Crystal & Space group & Case & lab value & Theory & Remark & Result \\
\hline
monoclinic In4Ge4Si4AsP3 & Cm & - & - & DFT-r2SCAN & - & ε_inf 12.13 \\
monoclinic Ni2FeF6 & P21/c & - & - & r²SCAN+U & - & atomic volume 11.5 Å³/atom \\
triclinic Ga3OBr5 & P-1 & (001)-oriented surface & - & r²SCAN+rVV10 & - & VBM depth below vacuum 6.67 eV \\
triclinic Ho13Cr5Sb6O42 & P-1 & - & - & r²SCAN+U & - & atomic volume 12.1 Å³/atom \\
rhombohedral NaLiYScSeS3 & R-3m & - & - & DFT-r2SCAN & - & formation energy -2.02 eV/atom \\
orthorhombic chromium difluoride & Pbca & - & CrF2 (P21/c): volume 12.96 Å³/atom (diffraction) & r²SCAN+U & - & atomic volume 12.3 Å³/atom \\
rhombohedral KTmSe2 & R-3m & - & - & r²SCAN+rVV10 & - & compression modulus 44 GPa \\
Sr2IrO4 & P-62m & (10-11) surface & - & DFT-r2SCAN & - & E_surf 1.07 J/m2 \\
orthorhombic SrDy2O4 & Pnma & - & - & G0W0@r²SCAN & 4f levels left out & minimum direct G0W0 band gap (r2SCAN starting point) 6.01 eV; smallest vertical gap minus band gap by single-shot GW on r2SCAN orbitals 0.00 eV \\
FeF4 & R-3c & - & - & r²SCAN+U & - & calculated energy gap 1.82 eV \\
Nb3Tc4In2 & I4/mmm & - & - & DFT-PBEsol & - & net spin moment 0.00 Bohr magnetons per atom \\
tetragonal SrCuPF & P4/nmm & - & - & r²SCAN+rVV10, from the optical spectrum & - & ωp,intra 3.59 eV \\